Calculated properties

* CaO6Ru2Sr (I-42m): PBEsol DOS within ~0.2 eV of EF 0.591 states/eV per atom, spin polarization P close to the Fermi level -20.13 %
* YScAlN3 (C2/m): PET-OMAD-S (machine-learned potential) (remark: without LO-TO splitting) highest optical phonon frequency at Γ 760 cm⁻¹
* GeHfO4 (Cmmm): mBJ calculated minimum direct energy gap 3.501 eV
* w-boron nitride: PBEsol mean atomic volume 5.9 Å³/atom; vs measured: BN (F-43m): volume 5.91 Å³/atom (diffraction)
* LiPd2Zn (Fm-3m): PBE mean atomic volume 13.8 Å³/atom
* C7Si6Sn (R3m), +2.25% shear, axes [0001] and [1-100]: PBE average distance from each atom to its closest neighbor 1.905 Å, minimum first-shell coordination distance d_min of Si 1.849 Å, longest Si bond length in the first coordination shell 1.941 Å
* Co3Cu (Cmmm): EAM (force field) bulk modulus K 167 GPa
* BiOBr (Pnma), +0.75% biaxial strain in the (001) plane: r2SCAN+D4 mean clamped-ion dielectric constant 5.697, long-wavelength index of refraction (isotropic average) 2.387; vs measured: BiOBr (layered BiOBr, P4/nmm): refractive index 2.2 (nanostructure, at 1550 nm, in the basal plane, spectral ellipsometry)
* LaPd2Ga3 (P6/mmm), -1.2% biaxial strain in the (10-10) plane: r2SCAN mean atomic volume 18.1 Å³/atom; vs measured: unstrained LaPd2Ga3 (P6/mmm): volume 18.29 Å³/atom (diffraction)
* 3R-MoSe2 (R3m): GFN1-xTB (tight binding) (remark: doubtful: it relaxed to a cell whose proportions differ from the given one's by over 8%) mean atomic volume 20.2 Å³/atom
* rock-salt CsCl (Fm-3m), +2% biaxial strain in the (001) plane, other dimensions held: PET-OMAD-S (machine-learned potential) strain energy per atom 3.269 meV atom⁻¹, average in-plane stress (σxx + σyy)/2 (tensile > 0) 0.590 GPa
* CsRbZrBr3I3 (C2): PET-OMAD-S (machine-learned potential) mean atomic volume 38.4 Å³/atom